Simulation summary

Calculations on D022 TaAl3 [I4/mmm, tetragonal] with LDA yield a density of electronic states g(E) within roughly 0.2 eV on either side of the Fermi level of 0.154 states/eV per atom and a mean carrier speed at the Fermi energy of 3.414 10⁵ m/s.
With PBE, we obtain for trigonal LaTiAl2O6 [P-3m1, trigonal] a ΔHf of -2.87 eV atom⁻¹.
Calculations on cubic CuS [F-43m, cubic] with MACE-MPA-0 (machine-learned potential) (remark: doubtful: it includes the strain energy of another functional's geometry) yield a ΔE (vs. P63/mmc phase) of 18.90 meV atom⁻¹.
Calculations on trigonal ordered W0.25Mo0.75SeTe [P3m1, trigonal] with LDA (remark: doubtful: it includes the strain energy of another functional's geometry) yield a ΔHf of -0.40 eV atom⁻¹.
With GFN1-xTB (tight binding), we obtain for rhombohedral HfSi2N4 [R3m, rhombohedral] (ε_biax = -2% in the (11-20) plane) an average volume per atom of 9.9 A^3/atom.
Calculations on Sr2RuO2S2 [I4/mmm] (+1.5% biaxial strain in the (110) plane) with WC yield a magnetic moment per atom of 0.27 μB/atom.
Calculations on Ni3Au3Sn2 [R-3m] with PBEsol yield a lattice parameter along the a axis of 4.311 Å, a unit cell dimension c of 23.61 Å, a calculated density of 13.16 g/cc, a ⟨dNN⟩ of 2.581 Å, a shortest Sn–neighbor distance in the first coordination shell of 2.490 Å and a maximum distance from Sn to its first-shell neighbors of 2.867 Å.
Calculations on tetragonal Zr2PtNiGe2 [P-4m2, tetragonal] with SevenNet-l3i5+D3(BJ) (machine-learned potential) yield an average volume per atom of 18.1 A^3/atom.
Calculations on monoclinic Mn2P2O7 [P2_1/c, monoclinic] (ε_biax = -1.6% in the (001) plane) with MACE-MPA-0 (machine-learned potential) (remark: not the ground state) yield an average volume per atom of 11.8 A^3/atom. When unstrained Mn2P2O7 (C2/m) is measured, the volume is 11.45 Å³/atom (diffraction).
Calculations on monoclinic InGaAlN3 [Cm, monoclinic] (ε_biax = +1.5% in the (001) plane) with HSE06@PBE yield a calculated minimum vertical band gap of 2.280 eV.
Calculations on SnSiO4 [F-43m] (at 5 GPa) with rigid-ion Morse (force field) yield a lowest ω_opt(Γ) (< 0 if imaginary) of -107.7 1/cm.
With PBEsol, we obtain for trigonal GeSi4C [P3m1, trigonal] a calculated band gap Eg of 0.00 eV.
With HSE06, we obtain for orthorhombic ordered Ba0.5Sr0.5RuO3 [Imm2, orthorhombic] (ε_biax = -1% in the (001) plane) a maximum spin magnetic moment on a single atom of 1.092 μB.
With revPBE, we obtain for orthorhombic SrYCo4C4 [F222, orthorhombic] a ΔHf of -0.07 eV atom⁻¹.
With PET-OMAD-S (machine-learned potential), we obtain for Cd2HgS2Te [P3m1] a ΔHf of -0.41 eV atom⁻¹.
With PBEsol, we obtain for hexagonal ordered LaI1.5Br1.5 [P-6, hexagonal] (ε_biax = -2% in the (11-20) plane) a direction-averaged hole mass mh (harmonic mean) of 0.648 m₀, a total energy per atom referenced to zero strain of 4.578 meV atom⁻¹ and an avg. in-plane stress (+ = tension) of -1.063 GPa.
Calculations on orthorhombic TiTaN [Cmmm, orthorhombic] (sheared by +3.6% between the [100] and [001] axes) with PBE yield a density of electronic states g(E) within roughly 0.2 eV on either side of the Fermi level of 0.555 states/eV per atom, a total energy per atom referenced to zero strain of 7.269 meV atom⁻¹ and a shear stress σs of 4.954 GPa.
Calculations on tetragonal Ga2Ru [P4/mmm, tetragonal] with LDA yield a calculated band gap Eg of 0.00 eV. Experimentally, Ga2Ru (Fddd) has a band gap of 0.36 eV (polycrystal, 95% dense, Arrhenius fit of resistivity above 500 K).
With r2SCAN+rVV10, we obtain for monoclinic In2B4N5As [Cm, monoclinic] a ΔHf of -0.49 eV atom⁻¹.
Calculations on monoclinic Mn2PI [Cm, monoclinic] (-1% uniaxial strain parallel to [100]) with PBE yield a maximum spin magnetic moment on a single atom of 3.722 μB, a total energy per atom referenced to zero strain of 0.573 meV atom⁻¹ and a tension-positive uniaxial stress of -0.802 GPa.
With r2SCAN+rVV10, we obtain for orthorhombic InAl2N3 [Cmc2_1, orthorhombic] (-0.75% uniaxial strain parallel to [001]) a direction-averaged hole mass mh (harmonic mean) of 0.768 m₀.
With PBEsol, we obtain for monoclinic VMoSi4 [C2/m, monoclinic] a density of electronic states g(E) within roughly 0.2 eV on either side of the Fermi level of 0.353 states/eV per atom.
With CHGNet 0.3.0 (machine-learned potential), we obtain for Cr3Si-type Nb3Sb (ε_biax = -2.4% in the (001) plane) a lowest ω_opt(Γ) (< 0 if imaginary) of 75.62 1/cm.
Calculations on V4AlC3 MAX phase [P6_3/mmc, hexagonal] (ε_biax = +1.5% in the (0001) plane) with CHGNet 0.3.0 (machine-learned potential) yield a total energy per atom referenced to zero strain of 3.816 meV atom⁻¹ and an avg. in-plane stress (+ = tension) of 3.896 GPa.
Calculations on cubic CaF2 (sheared by +6.75% between the [001] and [110] axes) with r²SCAN (remark: without LO-TO splitting) yield a highest phonon wavenumber at q = 0 (without LO–TO splitting) of 336 1/cm. Experimentally, unstrained CaF2 (fluorite, Fm-3m) has a highest zone-centre phonon of 323 cm⁻¹ (single crystal, 300 K, Raman spectroscopy).
With PBE, we obtain for InBPBi [Pmm2] a density of electronic states g(E) within roughly 0.2 eV on either side of the Fermi level of 0.481 states/eV per atom and a mean carrier speed at the Fermi energy of 6.657 10⁵ m/s.
Calculations on trigonal ordered AlAs0.75Sb0.25 [P3m1, trigonal] with PBE+D3 yield a direction-averaged hole mass mh (harmonic mean) of 0.262 m₀.
Calculations on orthorhombic ZrSiCSn [Pmm2, orthorhombic] with PBE+SOC yield a density of electronic states g(E) within roughly 0.2 eV on either side of the Fermi level of 0.650 states/eV per atom and a mean carrier speed at the Fermi energy of 3.483 10⁵ m/s.
Calculations on trigonal MgCdZnTe3 [P3m1, trigonal] with SevenNet-l3i5 (machine-learned potential) yield an average volume per atom of 33.5 A^3/atom.
With r2SCAN+rVV10, we obtain for rhombohedral AgAu3O2 [R-3m, rhombohedral] a calculated band gap Eg of 1.12 eV.
Calculations on tetragonal Sr2TiVO6 [P4/mmm, tetragonal] with PET-OMat-S (machine-learned potential) yield an average volume per atom of 12.1 A^3/atom.
Calculations on orthorhombic CdZnSiO4 [Imma, orthorhombic] with MACE-MPA-0 (machine-learned potential) yield a ΔHf of -1.92 eV atom⁻¹.